[PBEsol] B2 RuTi, +1% (001) biaxial strain: density of states within about 0.2 eV of the Fermi level = 0.268 states/eV per atom, mean Fermi velocity = 6.504 10⁵ m/s, Drude plasma energy (mean over directions) = 4.873 eV, Drude plasma energy (in the basal plane) = 4.857 eV, Drude plasma energy (along c) = 4.906 eV, resistivity times mean free path, ρλ (mean over directions) = 14.87 10⁻¹⁶ Ω m²
[PBEsol] HfTiN2 in R3m: density of states within about 0.2 eV of the Fermi level = 0.381 states/eV per atom, mean Fermi velocity = 4.779 10⁵ m/s, shear modulus (Hill average) = 86.19 GPa, Young's modulus (Hill average) = 226.9 GPa, elastic constant C11 = 323.5 GPa, elastic constant C12 = 148.4 GPa
[PBE] rock salt ZnS (remark: doubtful): density of states within about 0.2 eV of the Fermi level = 0.112 states/eV per atom
[PBE] Nb, 10 GPa: density of states within about 0.2 eV of the Fermi level = 1.392 states/eV per atom, mean Fermi velocity = 6.027 10⁵ m/s, Drude plasma energy (mean over directions) = 9.886 eV, resistivity times mean free path, ρλ (mean over directions) = 3.677 10⁻¹⁶ Ω m²; vs measured: Nb (Im-3m) at ambient pressure: plasma energy = 7.21 eV (from infrared Drude fit, optical), product of resistivity and mean free path = 3.72 10⁻¹⁶ Ω m² (the material constant of Mayadas et al.)
[PBEsol] PtRh in I41/amd: density of states within about 0.2 eV of the Fermi level = 1.675 states/eV per atom, mean Fermi velocity = 3.813 10⁵ m/s, Drude plasma energy (mean over directions) = 8.064 eV, Drude plasma energy (in the basal plane) = 8.433 eV, Drude plasma energy (along c) = 7.272 eV, resistivity times mean free path, ρλ (mean over directions) = 3.838 10⁻¹⁶ Ω m²
[PBEsol] NbTiC2 in No. 123: density of states within about 0.2 eV of the Fermi level = 0.316 states/eV per atom, mean Fermi velocity = 6.442 10⁵ m/s, Drude plasma energy (mean over directions) = 5.936 eV, Drude plasma energy (in the basal plane) = 5.881 eV, Drude plasma energy (along c) = 6.043 eV, resistivity times mean free path, ρλ (mean over directions) = 9.510 10⁻¹⁶ Ω m²
[r2SCAN] HfZrCAs in P4/mmm: density of states within about 0.2 eV of the Fermi level = 0.304 states/eV per atom, mean Fermi velocity = 7.767 10⁵ m/s, shear modulus (Hill average) = 109.6 GPa, Young's modulus (Hill average) = 269.6 GPa, elastic constant C11 = 309.3 GPa, elastic constant C12 = 132.1 GPa
[LDA] ScMgGe in P63mc, on the lattice of ScAuGe: density of states within about 0.2 eV of the Fermi level = 0.613 states/eV per atom
[MS2] D03 Cu3Sb: density of states within about 0.2 eV of the Fermi level = 0.316 states/eV per atom, mean Fermi velocity = 6.466 10⁵ m/s
[PBE] Ti2RuC2N in No. 164, same cell size and shape as HfTi2C2N: density of states within about 0.2 eV of the Fermi level = 0.779 states/eV per atom
[PBEsol] AgCuAl2 in Fm-3m: density of states within about 0.2 eV of the Fermi level = 0.387 states/eV per atom, mean Fermi velocity = 8.901 10⁵ m/s
[LDA (VWN)] WTaGe4 in No. 123: density of states within about 0.2 eV of the Fermi level = 0.294 states/eV per atom
[r2SCAN] Pt2Si in No. 139: density of states within about 0.2 eV of the Fermi level = 0.236 states/eV per atom, mean Fermi velocity = 11.14 10⁵ m/s, Drude plasma energy (mean over directions) = 7.410 eV, Drude plasma energy (in the basal plane) = 6.208 eV, Drude plasma energy (along c) = 9.362 eV, resistivity times mean free path, ρλ (mean over directions) = 10.83 10⁻¹⁶ Ω m²
[LDA] fluorite-type LuH2 in Fm-3m: density of states within about 0.2 eV of the Fermi level = 0.196 states/eV per atom, mean Fermi velocity = 7.062 10⁵ m/s
[PBE] C11b CuHf2: density of states within about 0.2 eV of the Fermi level = 0.496 states/eV per atom, mean Fermi velocity = 4.162 10⁵ m/s
[PBE] Ag: density of states within about 0.2 eV of the Fermi level = 0.273 states/eV per atom, mean Fermi velocity = 14.03 10⁵ m/s
[LDA] MgTi2 in No. 194, same cell size and shape as Ti2Ga: density of states within about 0.2 eV of the Fermi level = 1.725 states/eV per atom
[PBEsol] Mo2WTa in No. 35: density of states within about 0.2 eV of the Fermi level = 0.444 states/eV per atom, mean Fermi velocity = 7.082 10⁵ m/s, shear modulus (Hill average) = 121.0 GPa, Young's modulus (Hill average) = 316.2 GPa, Drude plasma energy (mean over directions) = 6.930 eV, resistivity times mean free path, ρλ (mean over directions) = 8.998 10⁻¹⁶ Ω m²
[PBE] PtMo in No. 51: density of states within about 0.2 eV of the Fermi level = 0.734 states/eV per atom, mean Fermi velocity = 3.692 10⁵ m/s
[PBEsol] Zn2CaSb2 in No. 164, 1.5 GPa: density of states within about 0.2 eV of the Fermi level = 0.050 states/eV per atom
[PBE] Ge2SiC in P-4m2, +3% biaxial strain in the (001) plane, other dimensions held: density of states within about 0.2 eV of the Fermi level = 0.066 states/eV per atom, energy relative to the unstrained cell = 20.56 meV/atom, mean in-plane stress, positive in tension = 6.163 GPa
[PBE] AlCu3 in No. 223, same cell size and shape as Mo3Al (remark: doubtful): density of states within about 0.2 eV of the Fermi level = 0.294 states/eV per atom
[PBEsol] TaN in No. 189, 3 GPa: density of states within about 0.2 eV of the Fermi level = 0.094 states/eV per atom, Drude plasma energy (mean over directions) = 3.288 eV, Drude plasma energy (in the basal plane) = 3.287 eV, Drude plasma energy (along c) = 3.289 eV, resistivity times mean free path, ρλ (mean over directions) = 34.23 10⁻¹⁶ Ω m², resistivity times mean free path, ρλ (in the basal plane) = 33.21 10⁻¹⁶ Ω m²
[PBE] VHfB2 in No. 123: density of states within about 0.2 eV of the Fermi level = 0.398 states/eV per atom, mean Fermi velocity = 5.929 10⁵ m/s
[PBE] CsCl-type AlCo: density of states within about 0.2 eV of the Fermi level = 0.453 states/eV per atom, mean Fermi velocity = 3.125 10⁵ m/s, Drude plasma energy (mean over directions) = 3.961 eV, resistivity times mean free path, ρλ (mean over directions) = 17.31 10⁻¹⁶ Ω m²
[r2SCAN] ε-TiH2 in No. 139: density of states within about 0.2 eV of the Fermi level = 0.333 states/eV per atom, mean Fermi velocity = 2.785 10⁵ m/s, Drude plasma energy (mean over directions) = 3.246 eV, Drude plasma energy (in the basal plane) = 3.180 eV, Drude plasma energy (along c) = 3.373 eV, resistivity times mean free path, ρλ (mean over directions) = 15.86 10⁻¹⁶ Ω m²
[PBEsol] breithauptite (NiSb) in P63/mmc, -3% uniaxial strain along [0001]: density of states within about 0.2 eV of the Fermi level = 0.543 states/eV per atom, mean Fermi velocity = 5.877 10⁵ m/s, Drude plasma energy (mean over directions) = 6.445 eV, Drude plasma energy (in the basal plane) = 6.748 eV, Drude plasma energy (along c) = 5.792 eV, resistivity times mean free path, ρλ (mean over directions) = 8.957 10⁻¹⁶ Ω m²
[r2SCAN] delafossite CoPtO2, +3% (0001) biaxial strain (remark: doubtful): density of states within about 0.2 eV of the Fermi level = 0.096 states/eV per atom, Drude plasma energy (along c) = 0.124 eV, resistivity times mean free path, ρλ (along c) = 33850 10⁻¹⁶ Ω m²
[LDA] Cu2CaSi2 in No. 139: density of states within about 0.2 eV of the Fermi level = 0.295 states/eV per atom
[PBEsol] AuCu3-type In3Sc in No. 221, same cell size and shape as YIn3: density of states within about 0.2 eV of the Fermi level = 0.500 states/eV per atom, mean Fermi velocity = 6.307 10⁵ m/s, Drude plasma energy (mean over directions) = 6.101 eV, resistivity times mean free path, ρλ (mean over directions) = 10.71 10⁻¹⁶ Ω m²
[PBEsol] Pt, -2.4% axial strain in the [110] direction: density of states within about 0.2 eV of the Fermi level = 1.738 states/eV per atom, mean Fermi velocity = 4.401 10⁵ m/s, Drude plasma energy (mean over directions) = 8.961 eV, resistivity times mean free path, ρλ (mean over directions) = 3.504 10⁻¹⁶ Ω m², energy relative to the unstrained cell = 6.253 meV/atom, uniaxial stress, positive in tension = -6.434 GPa; vs measured: unstrained Pt (Fm-3m): plasma energy = 5.15 eV (Drude fit by eye to infrared optical constants)
[LDA] Nb2VN3 in No. 187: density of states within about 0.2 eV of the Fermi level = 0.151 states/eV per atom